Calculated properties

RbCs$_{2}$SeF (P4/mmm); r2SCAN+rVV10; average volume per atom: 34.2 Å^3/atom
Au$_{6}$Ba$_{2}$GeSb (C2/m); r2SCAN; average volume per atom: 25.8 Å^3/atom
HfTaFe (I4mm); r2SCAN; average volume per atom: 16.6 Å^3/atom
OsClF$_{3}$ (P-1); r2SCAN+rVV10; average volume per atom: 16.5 Å^3/atom
EuKI$_{3}$ (Cmcm); r2SCAN+rVV10; average volume per atom: 41.7 Å^3/atom
PaLaCa$_{2}$N$_{4}$ (P2/m); r2SCAN; average volume per atom: 16.3 Å^3/atom
In$_{2}$Au$_{3}$Ca (P6/mmm); r2SCAN; average volume per atom: 22.4 Å^3/atom
Al$_{2}$CuNi$_{3}$Zr$_{2}$ (P3m1); r2SCAN; average volume per atom: 14.7 Å^3/atom
Ba6RhAu2S (R3); r2SCAN; average volume per atom: 41.2 Å^3/atom
ThBi$_{2}$O$_{4}$Se (P4/mmm); r2SCAN; average volume per atom: 17.3 Å^3/atom
CmSb3S6 (P21/m); r2SCAN+rVV10; average volume per atom: 24.8 Å^3/atom
CrInTl$_{2}$Cl$_{6}$ (R-3); r2SCAN+U+rVV10; average volume per atom: 27.3 Å^3/atom
Ag$_{7}$Ca$_{2}$ (Cmcm); r2SCAN; average volume per atom: 20.5 Å^3/atom
WSr$_{2}$O$_{5}$ (Cmcm); r2SCAN; average volume per atom: 16.7 Å^3/atom
PuPaBr$_{6}$ (C2/m); r2SCAN+rVV10; average volume per atom: 36.0 Å^3/atom
LaSn2S4 (Cmcm); r2SCAN+rVV10; average volume per atom: 24.3 Å^3/atom
WCsF$_{7}$ (Pa-3); r2SCAN; average volume per atom: 16.7 Å^3/atom
Al$_{9}$Sr$_{3}$Ba$_{2}$ (R-3m); r2SCAN; average volume per atom: 26.4 Å^3/atom
PdTaHf$_{2}$ (P4/mmm); r2SCAN; average volume per atom: 18.9 Å^3/atom
NiScB$_{3}$ (Cmcm); r2SCAN; average volume per atom: 9.1 Å^3/atom
YCa$_{2}$ (Cmcm); r2SCAN; average volume per atom: 38.8 Å^3/atom
C$_{8}$H$_{6}$N$_{4}$OS (P-1); r2SCAN+rVV10; average volume per atom: 10.6 Å^3/atom [experiment: volume = 11.24 Å³/atom (293 K, diffraction)]
ZnCaNa$_{2}$As$_{2}$ (Pmc2$_{1}$); r2SCAN; average volume per atom: 21.9 Å^3/atom
Cr$_{30}$Zr$_{2}$P$_{19}$ (P-6); r2SCAN; average volume per atom: 12.8 Å^3/atom